First-principles data

* Sm3BiO7 in Cmcm: r²SCAN (remark: 4f levels left out) calculated electronic band gap 1.74 eV
* LiAsF6 in R-3, no. 148: r2SCAN+rVV10 calculated electronic band gap 6.74 eV
* ZnSc2Se4 in Fd-3m: HSE calculated electronic band gap 1.01 eV [experiment: band gap = 1.35 eV (powder, diffuse reflectance)]
* β-GaO(OH) in Pmn2_1, no. 31: r²SCAN calculated electronic band gap 4.09 eV [experiment: GaO(OH) (α, Pnma): optical gap = 5.27 eV (direct allowed transition, sol-gel dip-coated film on quartz, UV-VIS absorption)]
* Mg2ZnAs2 in I-42d: r2SCAN+rVV10 calculated electronic band gap 1.41 eV
* double perovskite Ba2MgMoO6: HSE calculated electronic band gap 3.46 eV [experiment: band gap = 2.7 eV (powder, diffuse reflectance)]
* ZnInPS in Pca2_1, no. 29: HSE calculated electronic band gap 2.23 eV
* TaN in P-62m, no. 189: r²SCAN calculated electronic band gap 0.00 eV [experiment: band gap = 0 eV (ε, hexagonal, a metal, no gap)]
* PdGaGe in F-43m, no. 216: r2SCAN+rVV10 calculated electronic band gap 0.00 eV
* RbIBr2 in C2/m, no. 12: HSE calculated electronic band gap 2.72 eV
* La2ZnNiO6 in R-3, no. 148: evGW0 calculated electronic band gap 2.46 eV
* Zn2PoO3Br2 in Pccn: HSE calculated electronic band gap 4.30 eV
* BaTaO2N in Pmc2_1, no. 26: GGA-PBEsol calculated electronic band gap 1.10 eV [experiment: BaTaO2N (perovskite, Pm-3m): optical gap = 1.9 eV (powder, from absorption onset wavelength, diffuse reflectance)]
* Tl3AsO4 in P6_3, no. 173: r2SCAN+rVV10 calculated electronic band gap 2.69 eV
* Tl2PdTeS in Pmc21: r2SCAN+rVV10 calculated electronic band gap 0.00 eV
* Al3BS6 in P1: r²SCAN calculated electronic band gap 2.92 eV